First-principles data

According to r²SCAN+rVV10, Cs3TbY2S6 in C2/m has a V/N of 29 A^3/atom.

According to DFT (r2SCAN), Y2Ir3PdSi4 in P-4m2 has a V/N of 17 A^3/atom.

According to r²SCAN+rVV10, Na6CaI8 in Fm-3m has a V/N of 35 A^3/atom.

According to DFT (r2SCAN), Ca2AuP in P21/m has a V/N of 24 A^3/atom.

According to DFT (r2SCAN), Ho3Mn3Ga2Si in P-62m has a V/N of 20 A^3/atom. In the lab, Ho3Mn3Ga2Si (P-62m) shows a volume of 19.67 Å³/atom (diffraction).

According to DFT (r2SCAN), CrFe2Co in P4/mmm has a V/N of 12 A^3/atom.

At the DFT (r2SCAN) level, Rh4PdGa5 in P4/mmm shows a V/N of 14 A^3/atom.

According to DFT (r2SCAN), YCu2 in P6/mmm has a V/N of 18 A^3/atom. As measured, YCu2 (Imma) has a volume of 18.07 Å³/atom (diffraction).

According to DFT (r2SCAN), La2AgSi in Amm2 has a V/N of 28 A^3/atom.

At the DFT (r2SCAN) level, CoRh4Al5 in P4/mmm shows a V/N of 13 A^3/atom.

According to DFT (r2SCAN), Zr3Co8Al in P3m1 has a V/N of 14 A^3/atom.

According to r²SCAN+rVV10, C15H15NO4S in P-1 has a V/N of 10 A^3/atom.

At the DFT (r2SCAN) level, La2MgZn3Al4 in P-4m2 shows a V/N of 21 A^3/atom.

At the DFT (r2SCAN) level, Ta5Tc3 in P4/mmm shows a V/N of 16 A^3/atom.

According to DFT (r2SCAN), Ba2MgAu4Zn3 in P-4m2 has a V/N of 23 A^3/atom.

At the DFT (r2SCAN) level, Hf4NiSi in I422 shows a V/N of 18 A^3/atom.

At the DFT (r2SCAN) level, Sm3Tl5 in Cmcm shows a V/N of 28 A^3/atom.

According to DFT (r2SCAN), PbO in P212121 has a V/N of 20 A^3/atom. Experiment gives PbO (P4/nmm) a volume of 19.64 Å³/atom (diffraction).

At the DFT (r2SCAN) level, SrAu2Zn3 in P6/mmm shows a V/N of 19 A^3/atom.

At the DFT (r2SCAN) level, Dy4RhCd in F-43m shows a V/N of 26 A^3/atom.

At the DFT (r2SCAN) level, Y3Ag3SbS8 in R-3m shows a V/N of 23 A^3/atom.

At the DFT (r2SCAN) level, Hf6Zr2Fe in P-62m shows a V/N of 21 A^3/atom.

At the r²SCAN+rVV10 level, Sr2ScO3Br in P4/nmm shows a V/N of 17 A^3/atom.

According to r²SCAN+rVV10, La6P5S in C2/m has a V/N of 27 A^3/atom.

According to r²SCAN+rVV10, Ba2SbAs2 in P4/mbm has a V/N of 31 A^3/atom.

At the r²SCAN+rVV10 level, PH4I in P4/nmm shows a V/N of 15 A^3/atom.

According to DFT (r2SCAN), Mo2RhPt5 in Amm2 has a V/N of 15 A^3/atom.

According to r²SCAN+U, AgCuFeF6 in C2/c has a V/N of 14 A^3/atom.

According to DFT (r2SCAN), Zr2Ni2In in Cmmm has a V/N of 18 A^3/atom.

At the DFT (r2SCAN) level, K2PdH6 in Fm-3m shows a V/N of 15 A^3/atom.

According to DFT (r2SCAN), BaAu11Ga in C2/m has a V/N of 20 A^3/atom.

At the DFT (r2SCAN) level, IrPd4In5 in P4/mmm shows a V/N of 17 A^3/atom.